Simulation summary

Q: What does r2SCAN give for tetradymite (Bi2Te2S) (space group R-3m)?
A: The electronic permittivity by r2SCAN is 20.85.

Task: estimate the MPB, on r²SCAN with the gap of HSE06 result for monoclinic Ag₄GeTe₄ (space group P2₁/c, No. 14) (remark: the shortest wavelength that was tried).
Answer: shortest wavelength at which a waveguide's dispersion is anomalous 1688 nm

Task: estimate the r²SCAN+U result for orthorhombic Ga₂O₄V (space group Imma, No. 74).
Answer: free path beyond which half of the heat is carried at 300 K by the Boltzmann equation in r2SCAN+U 118.4 nm and share of the heat-carrying phonons' scattering that is by four-phonon collisions at 300 K by the Boltzmann equation in r2SCAN+U 3.0 %

Task: estimate the r2SCAN result for rhombohedral F₃V (space group R-3c, No. 167).
Answer: volume 12.5 Å³/atom
As measured, it has a volume of 12.95 Å³/atom (diffraction).

Q: What does r2SCAN give for γ2-Al₈Mn₅?
A: The shear modulus is 62 GPa and the Young's modulus is 150 GPa.

Q: What does r2SCAN give for sudburyite (PdSb) (space group P6₃/mmc, No. 194)?
A: The density is 9.17 g/cm³, the energy above competing phases is -33 meV/atom, the cohesive energy is 3.74 eV/atom and the states at Fermi level is 0.41 per eV per atom.
When PdSb (P63/mmc) is measured, the density is 9.41 g/cm³ (sudburyite, calculated from X-ray cell).

Task: estimate the r2SCAN result for MgCoNi (space group Cmcm).
Answer: net magnetic moment 0.70 μB/atom

Task: estimate the r2SCAN result for the (11-20) surface of Zr5Sn3N (space group P63/mcm).
Answer: work function 4.45 eV

Q: What does r²SCAN, from the optical spectrum give for TiW4 (space group R-3m)?
A: The plasma energy of the free electrons is 5.30 eV.

Q: What does HSE06 give for orthorhombic Ga₂GeO₅ (space group Pnnm, No. 58)?
A: The lattice thermal conductivity along a at 300 K by the Boltzmann equation in HSE06 is 3.08 W/(m K), the lattice thermal conductivity along b at 300 K by the Boltzmann equation in HSE06 is 4.52 W/(m K), the lattice thermal conductivity along c at 300 K by the Boltzmann equation in HSE06 is 5.30 W/(m K), the free path beyond which half of the heat is carried at 300 K by the Boltzmann equation in HSE06 is 35.3 nm, the mean lattice thermal conductivity with one isotope of each element at 300 K by the Boltzmann equation in HSE06 is 4.33 W/(m K) and the share of the heat-carrying phonons' scattering that is by four-phonon collisions at 300 K by the Boltzmann equation in HSE06 is 12.7 %.

Task: estimate the r2SCAN result for rhombohedral Ca₃Se₄Sn (space group R-3m, No. 166).
Answer: bulk modulus 52 GPa

Task: estimate the strained cells' stresses (r²SCAN+rVV10) result for monoclinic Rb₂S₃Sn₂ (space group P2₁/c, No. 14) (temperature: 600, bands: hse06, carriers: holes, doping: 19).
Answer: longitudinal modulus, as AMSET was given it 29 GPa